Sb2SeTe2 (R3m) was studied in PBE+D3(BJ), where its mean atomic volume equals 29.5 Å³/atom. In the lab, Sb2SeTe2 (R-3m) shows a volume of 30.32 Å³/atom (302 K, diffraction).

In2PBr(100) (Pmn21) (6.2 Å film) was studied in PET-OMAD-S (machine-learned potential), where its E_surf equals 0.35 J m⁻².

Si on the Ga site (site 1 of 3) in InGa3Se3S (P3m1) (1 in 12) was studied in r2SCAN+D3(BJ), where its unit-cell edge length a equals 3.781 Å, its c-axis length equals 16.09 Å, its average distance from the impurity site to the 4 nearest atoms equals 2.312 Å and its volumetric strain based on volume per atom equals -0.019 %.

CaMn2P2(11-20) (P-3m1) (7.5 Å film) was studied in r2SCAN, where its magnetic moment equals 1.19 Bohr magnetons per atom.

Within PBE, PdNiGe2(010) (P21/m) (3.6 Å film) is found to have an average DOS within approximately ±0.2 eV of the Fermi level of 0.621 states/eV per atom.

Within PBE, HfAl3 (Fmmm) is found to have an average DOS within approximately ±0.4 eV of the Fermi level of 0.303 states/eV per atom.

RhAuPb4(100) (I422) (14.2 Å film) was studied in PBE, where its E_surf equals 0.37 J m⁻².

Within PBE0, Sn2S3Se (P1) is found to have a calculated max. energy gap near E_F of 2.052 eV and a calculated gap between the highest occupied and lowest unoccupied levels of 2.052 eV.

Within r2SCAN, VMoN2(10-10) (P-3m1) (4.8 Å film) is found to have an average DOS within approximately ±0.2 eV of the Fermi level of 0.497 states/eV per atom.

Within PET-OMat-S (machine-learned potential), Ge7C (P3m1) (remark: without LO-TO splitting) is found to have a top zone-centre optical mode of 576 cm-1.

Within r2SCAN, Al5P2As3 (I-4m2) is found to have a unit-cell edge length a of 3.956 Å and a c-axis length of 27.96 Å.

Within PBEsol, the neutral C vacancy (next to 3 Ga and 1 Nb) in GaNbC2 (P63mc) (32-atom cell) is found to have a calculated max. energy gap near E_F of 0.236 eV and a calculated gap between the highest occupied and lowest unoccupied levels of 0.000 eV.

SnGe4C (Cm) was studied in r2SCAN, where its average DOS within approximately ±0.4 eV of the Fermi level equals 0.109 states/eV per atom.

Within EAM (force field), MoSi2-type AlAu2 (I4/mmm) is found to have a mean atomic volume of 17.4 Å³/atom.

Within SevenNet-0 (machine-learned potential), TiCrV2O8 (C2/m) is found to have a Voigt–Reuss–Hill shear modulus of 36.47 GPa, a Hill-averaged Young's modulus of 95.17 GPa, a highest Gamma-point phonon wavenumber of the calculated cell of 814.2 cm-1, a Voigt-Reuss-Hill Poisson ratio ν_VRH of 0.305, a longitudinal wave velocity of the polycrystalline aggregate of 5.951 km/s and a v_t (polycrystal) of 3.155 km/s.

Within PBEsol, the (0001) surface of hcp Ag (P63/mmc) (9.5 Å film) is found to have an average DOS within approximately ±0.2 eV of the Fermi level of 0.305 states/eV per atom.